DFT results

Q: What does PBE+D3(BJ) give for ZrSiTe in P4/nmm (under uniaxial strain of -1% in the [110] direction)?
A: The volume per atom is 20.5 Å^3/atom.
As measured, unstrained ZrSiTe (P4/nmm) has a volume of 21.58 Å³/atom (diffraction).

Task: estimate the CHGNet 0.3.0 (machine-learned potential) result for CdZnGeO4 in Pmc21.
Answer: volume per atom 11.1 Å^3/atom

Q: What does CHGNet 0.3.0 (machine-learned potential) give for SnSiO4 in Cmmm?
A: The volume per atom is 10.2 Å^3/atom.

Task: estimate the PBE+U result for Ca4Ni6MoO16 in Fmm2.
Answer: volume per atom 16.7 Å^3/atom

Task: estimate the GFN1-xTB (tight binding) result for SnSi3Ge4 in Cm.
Answer: volume per atom 24.1 Å^3/atom

Q: What does r2SCAN give for cubic SrSnO3 in Pm-3m (at 10 GPa)?
A: The volume per atom is 12.8 Å^3/atom.
In the lab, SrSnO3 (Pnma) at ambient pressure shows a volume of 13.07 Å³/atom (diffraction).

Q: What does r2SCAN+D3(BJ)-ATM give for Ag2In2SeS3 in C2?
A: The volume per atom is 25.1 Å^3/atom.

Q: What does r2SCAN give for Ag2YInTe4 in I-4?
A: The volume per atom is 35.6 Å^3/atom.

Q: What does SevenNet-0 (machine-learned potential) give for Sc2AgGeN4 in P-6m2?
A: The volume per atom is 13.4 Å^3/atom.

Task: estimate the PBEsol result for ScV2N2Br in P-6m2 (under uniaxial strain of +4.5% in the [1-100] direction).
Answer: volume per atom 13.0 Å^3/atom

Task: estimate the PBE+D3(BJ) result for Li6O2ClBr in P4/mmm.
Answer: volume per atom 11.5 Å^3/atom

Q: What does PET-MAD-S 1.6 (machine-learned potential) give for Ba3ZrTi2O9 in Amm2 (-1% uniaxial strain along [100])?
A: The volume per atom is 13.5 Å^3/atom.